First-principles data

Calculations on ordered YPd₂Al₀.₅Ga₁.₅ (Amm2, orthorhombic) with HSEsol yield a volume of 17.9 Å³/atom.
Calculations on RbCd₄P₂Bi (R-3m, rhombohedral) with MACE-MPA-0 (machine-learned potential) yield a volume of 28.6 Å³/atom.
With PET-OMAD-S (machine-learned potential), we obtain for NbIr3 (Pm-3m) (+3% uniaxial strain along [111]) (remark: without LO-TO splitting) a top optical phonon of 175 cm-1.
Calculations on MnBeZn₂O₄ (I-42m, tetragonal) (-0.8% strain applied along the [110] axis) with HSE06 yield a mean transverse strain of 0.299 %.
Calculations on BiO₂ (bismuth dioxide) (C2/c, monoclinic) with r2SCAN yield a volume of 14.3 Å³/atom. In experiments on it, the volume is 13.98 Å³/atom (diffraction).
Calculations on zircon scandium vanadate with r2SCAN yield a lowest optical phonon at the zone centre (negative if imaginary) of 104.1 cm⁻¹, a mean electronic relative permittivity of 4.665, a long-wavelength refractive index (mean over directions) of 2.160 and a birefringence (extraordinary less ordinary index) of 0.188.
With PET-MAD-S 1.6 (machine-learned potential), we obtain for Li₂TiF₆ (lithium hexafluorotitanate) (P-31m, trigonal) (under +1.12% shear between [0001] and [1-100]) an energy relative to the unstrained cell of 0.202 meV/atom and a shear stress of 0.568 GPa.
With PBEsol, we obtain for α-VIr (+1.2% strain applied along the [010] axis) a density of states within about 0.2 eV of the Fermi level of 0.686 states/eV per atom, a mean Fermi velocity of 2.725 10⁵ m/s, an energy relative to the unstrained cell of 1.560 meV/atom and a uniaxial stress, positive in tension of 3.177 GPa.